Computed values

With PET-OMat-S (machine-learned potential), we obtain for Ag2O (P-3m1) (on the lattice of Ag2F) a B0 of 53 GPa. Calculations on LiPt2 (Fd-3m, No. 227) with PET-OMAD-S (machine-learned potential) yield a B0 of 156 GPa. Calculations on geikielite (magnesium titanium trioxide) (R-3, No. 148) with rigid-ion Morse (force field) yield a B0 of 165 GPa. When it is measured, the bulk modulus is 161 GPa (single crystal, high-pressure single-crystal X-ray diffraction). Calculations on InAl2As2Sb (P3m1, No. 156) with r²SCAN yield a B0 of 60 GPa. Calculations on Ag2Y (Fd-3m) with PET-OMat-S (machine-learned potential) yield a B0 of 67 GPa. With SevenNet-0 (machine-learned potential), we obtain for VMo2N3 (P-3m1, No. 164) a B0 of 368 GPa. Calculations on B2AlSb3 (I-4m2, No. 119) with PBEsol yield a B0 of 82 GPa. With LDA, we obtain for In2Al2SbAs3 (Pm, No. 6) a B0 of 62 GPa. Calculations on W6CoPt (P4/mmm, No. 123) with MACE-MPA-0 (machine-learned potential) yield a B0 of 262 GPa. With GFN1-xTB (tight binding), we obtain for zinc-blende SnGe a B0 of 65 GPa. With PBE, we obtain for In2GaPAs2 (Imm2, No. 44) a B0 of 55 GPa. Calculations on ZrSiTe (P4/nmm) with PBE+D3(BJ) yield a B0 of 78 GPa. Measurements on it find a bulk modulus of 40.9 GPa (single crystal, high-pressure single-crystal X-ray diffraction). Calculations on PbSi3C4 (Pmm2, No. 25) with PET-MAD-S 1.6 (machine-learned potential) yield a B0 of 190 GPa. Calculations on YHg (Pm-3m, No. 221) (same cell size and shape as CaHg) with r²SCAN yield a B0 of 60 GPa. Calculations on PbGe9 (Imm2) with GFN1-xTB (tight binding) yield a B0 of 65 GPa. With MACE-MPA-0 (machine-learned potential), we obtain for Ga4Al4Sb3As5 (Pm, No. 6) a B0 of 60 GPa.